Q: What does r2SCAN meta-GGA give for AlCu2Ru (space group P-3m1)?
A: The V/N is 12.9 Å3/atom.

Q: What does PW91 give for AuAg (space group P3m1)?
A: The electronic density of states near the Fermi level (within about 0.2 eV) is 0.272 states/eV per atom.

Task: estimate the revPBE result for ZrTiW2N4 (space group I-4m2) (remark: doubtful: it includes the strain energy of another functional's geometry).
Answer: E_form -0.79 eV per atom

In experiments on GaP (F-43m) at ambient pressure, the smallest direct gap is 2.76 eV (E0 transition).
Q: What does HSE06@PBE give for zinc blende GaP (under an applied pressure of 0.5 GPa)?
A: The calculated Eg^dir is 2.838 eV.

Measurements on Hf (P63/mmc) at ambient pressure find an electron–phonon coupling constant of 0.34 (empirical, from tunnelling, Tc and specific heat). Measurements on Hf (hexagonal, P63/mmc) at ambient pressure find a resistivity of 32 μΩ cm (single crystal, in the basal plane, 273 K) and a resistivity of 32.7 μΩ cm (single crystal, along c, 273 K).
Q: What does r2SCAN meta-GGA give for hcp Hf (under an applied pressure of 1 GPa)?
A: The basal-plane ρe-ph at 300 K is 27.51 uOhm cm, the ρph(300 K) along c is 25.87 uOhm cm, the λep is 0.382 and the electron mean free path (EMFP) at 300 K is 5.599 nm.

When CsBr (Pm-3m) is measured, the bulk modulus is 15.93 GPa (cesium chloride, single crystal, from stiffness constants).
Q: What does PET-OMAD-S (machine-learned potential) give for CsCl-type CsBr (space group Pm-3m)?
A: The bulk modulus B0 is 15 GPa.

As measured, Ti (P6/mmm) has a bulk modulus of 107 GPa (equation of state from high pressure-temperature diffraction).
Q: What does DFT (PBEsol) give for ω-Ti?
A: The bulk modulus B0 is 120 GPa.

Task: estimate the PET-OMAD-S (machine-learned potential) result for IrRu (space group P-6m2) (remark: without LO-TO splitting).
Answer: ω_max(Γ) 238 cm^-1

Measurements on LiGa (Fd-3m) find a = 6.22 Å (NaTl type, 300 K).
Q: What does DFT (PBEsol) give for LiGa (space group Fd-3m)?
A: The volumetric mass density is 4.374 g/cm3, the average nearest-neighbor distance is 2.664 Å, the cell length a is 6.152 Å and the mean Ga-site bond distance (CN = 8) is 2.664 Å.

Task: estimate the DFT (PBEsol) result for InMg3 (space group P63/mmc).
Answer: bulk modulus B0 43 GPa

Q: What does DFT (PBEsol) give for rock-salt NbC (space group Fm-3m) (+0.75% uniaxial strain along [001])?
A: The electronic density of states near the Fermi level (within about 0.2 eV) is 0.364 states/eV per atom, the mean Fermi velocity ⟨vF⟩ is 8.144 10⁵ m/s, the ħω_p (directional average) is 7.546 eV, the Drude ħω_p (ab-plane component) is 7.566 eV, the free-carrier plasma energy in the c direction is 7.506 eV and the directionally averaged resistivity–mean free path product is 7.103 10⁻¹⁶ Ω m².

Q: What does PBE+U give for Zn2STe (space group R3m) (-1.5% uniaxial deformation along [0001])?
A: The direction-averaged hole mass mh (harmonic mean) is 0.244 m_e, the elastic strain energy is 1.617 meV atom⁻¹ and the uniaxial normal stress (compression negative) is -1.380 GPa.

In experiments on BeSO4 (I-4), the volume is 11.59 Å³/atom (diffraction).
Q: What does SevenNet-l3i5 (machine-learned potential) give for BeSO4 (space group I-4)?
A: The V/N is 12.4 Å3/atom.

As measured, AgBr (Fm-3m) at ambient pressure has a Young's modulus of 24.7 GPa, a C12 of 33.8 GPa (single crystal, 293 K, ultrasonic) and a C44 of 7.65 GPa (195 K). As measured, AgBr (bromyrite, Fm-3m) at ambient pressure has a C11 of 56.3 GPa (single crystal, 299 K). As measured, AgBr (rock salt, Fm-3m) at ambient pressure has a Poisson's ratio of 0.399 (single crystal, 300 K, Hill average of measured single-crystal constants, ultrasonic pulse). As measured, AgBr (rocksalt, Fm-3m) at ambient pressure has a shear modulus of 9 GPa.
Task: estimate the PET-OMAD-S (machine-learned potential) result for rock salt AgBr (space group Fm-3m) (under an applied pressure of 4 GPa).
Answer: isotropic shear modulus μ (Hill approximation) 9.87 GPa, polycrystalline Young's modulus (Hill) 28.36 GPa, C11 115.3 GPa, C12 53.49 GPa, C44 3.43 GPa and Voigt-Reuss-Hill Poisson ratio ν_VRH 0.436

Task: estimate the r2SCAN meta-GGA result for B2 ScCd (space group Pm-3m).
Answer: V/N 21.8 Å3/atom

Task: estimate the DFT (PBEsol) result for SnSi3 (space group P3m1) (on the lattice of GeSi3).
Answer: electronic density of states near the Fermi level (within about 0.2 eV) 0.124 states/eV per atom